{"formula": "Hf2WPt", "sg": "P4/mmm", "xc": "PET-OMAD-S (machine-learned potential)", "remark": "without LO-TO splitting", "highest optical phonon frequency at Γ [1/cm]": 171}
{"formula": "RhPd8", "sg": "I4/mmm, no. 139", "xc": "GFN1-xTB (tight binding)", "wavenumber of the lowest-lying optical phonon at the Brillouin zone centre (negative if imaginary) [1/cm]": 93.74}
{"formula": "Sr2ScNbO6", "sg": "C2/m, no. 12", "xc": "hybrid DFT (HSE06)", "theoretical band gap [eV]": 4.6}
{"formula": "CuGeF6", "sg": "R-3, no. 148", "xc": "OFR2", "theoretical band gap [eV]": 0.0}
{"formula": "Mn2Fe3Pt3", "sg": "R3m, no. 160", "case": "12 GPa", "xc": "PBEsol+DMFT", "largest screened d-shell local moment in the paramagnetic phase [μB]": 2.050, "largest instantaneous d-electron local moment [μB]": 2.609, "ratio of the quasiparticle effective mass to the band mass": 3.155}
{"formula": "C6H8B2Te4", "sg": "P-1, no. 2", "xc": "r²SCAN+D3(BJ)", "cell volume per atom [A^3/atom]": 17}
{"formula": "TaCo7", "sg": "Fm-3m, no. 225", "xc": "EAM (force field)", "longitudinal wave velocity of the polycrystalline aggregate [km/s]": 5.156, "polycrystalline transverse sound velocity [km/s]": 2.567, "ΘD (elastic) [K]": 375.7}
{"formula": "V3BC3", "sg": "Imm2", "xc": "hybrid DFT (HSE06)", "theoretical band gap [eV]": 0.0}
{"formula": "Hf2TaRu", "sg": "P4/mmm, no. 123", "xc": "DFT (r2SCAN)", "ΔEf [eV/atom]": -0.4}
{"formula": "WGe", "sg": "P4/nmm, no. 129", "xc": "hybrid DFT (HSE06)", "density of electronic states g(E) within roughly 0.2 eV on either side of the Fermi level [states/eV per atom]": 0.126}
{"formula": "C8H12N4", "sg": "P-1, no. 2", "case": "1 GPa", "xc": "rVV10", "theoretical minimum direct band gap [eV]": 2.970}
{"formula": "Au2Cu", "sg": "Cmmm", "xc": "optB88-vdW", "remark": "doubtful: it includes the strain energy of another functional's geometry", "ΔEf [eV/atom]": 0.0}
{"formula": "Na", "sg": "Im-3m, no. 229", "xc": "MACE-MPA-0 (machine-learned potential)", "Hill-averaged shear modulus GH [GPa]": 2.60, "polycrystalline Young's modulus (Hill) [GPa]": 6.97, "elastic stiffness c11 [GPa]": 8.15, "elastic stiffness c12 [GPa]": 6.91, "elastic stiffness c44 [GPa]": 6.01, "polycrystalline Poisson's ratio ν (Hill average)": 0.341, "measured": "shear modulus = 2.1 GPa (Voigt-Reuss-Hill average of measured elastic constants), Young's modulus = 6.8 GPa (bcc, 298 K), C11 = 7.3 GPa (300 K), C12 = 6.2 GPa (single crystal, 298 K, adiabatic), C44 = 4.2 GPa (300 K), Poisson's ratio = 0.34 (bcc, 298 K)"}
{"formula": "Fe4B3", "sg": "C2/c, no. 15", "case": "strained +1.5% in shear between [001] and [010]", "xc": "DFT (LDA)", "magnetization M [μB/atom]": 0.9}
{"formula": "Ti2PSn", "sg": "P63/mmc", "xc": "DFT-PBEsol", "wavenumber of the lowest-lying optical phonon at the Brillouin zone centre (negative if imaginary) [1/cm]": 77.47}
{"formula": "Rb2UO4", "sg": "I4/mmm, no. 139", "xc": "LDA+SOC", "cell volume per atom [A^3/atom]": 18}
{"formula": "Mg2CdHg4Te7", "sg": "R3m, no. 160", "xc": "AM05", "remark": "doubtful: it includes the strain energy of another functional's geometry", "ΔEf [eV/atom]": -0.4}
{"formula": "In3GaGe4O14", "sg": "R-3m, no. 166", "xc": "MACE-MPA-0 (machine-learned potential)", "bulk modulus K [GPa]": 184}
{"formula": "Y4GeBiSe2", "sg": "Imma, no. 74", "case": "Imma atomic arrangement with 46% mixed pairs", "xc": "DFT (r2SCAN)", "ΔEf [eV/atom]": -1.6}
{"formula": "ScSi2", "sg": "Cmcm", "case": "+3% shear strain between [010] and [100]", "xc": "DFT (r2SCAN)", "density of electronic states g(E) within roughly 0.2 eV on either side of the Fermi level [states/eV per atom]": 0.358, "energy relative to the unstrained structure [meV per atom]": 3.953, "shear stress σs [GPa]": 2.485}
{"formula": "Cu2ZnI4", "sg": "Fmm2, no. 42", "xc": "DFT-PBEsol", "remark": "doubtful: it relaxed to a cell whose proportions differ from the given one's by over 8%", "cell volume per atom [A^3/atom]": 30}
{"formula": "Ti3Ru2Ir", "sg": "I4/mmm, no. 139", "case": "(001) biaxial strain, ε = -1.2%", "xc": "DFT (r2SCAN)", "(001) out-of-plane strain [%]": 1.204}
{"formula": "BaMgAsO4F", "sg": "C2/c, no. 15", "xc": "DFT (r2SCAN)", "theoretical band gap [eV]": 4.6}
{"formula": "HfRhAgSn", "sg": "F-43m, no. 216", "xc": "hybrid DFT (HSE06)", "remark": "without LO-TO splitting", "highest optical phonon frequency at Γ [1/cm]": 149}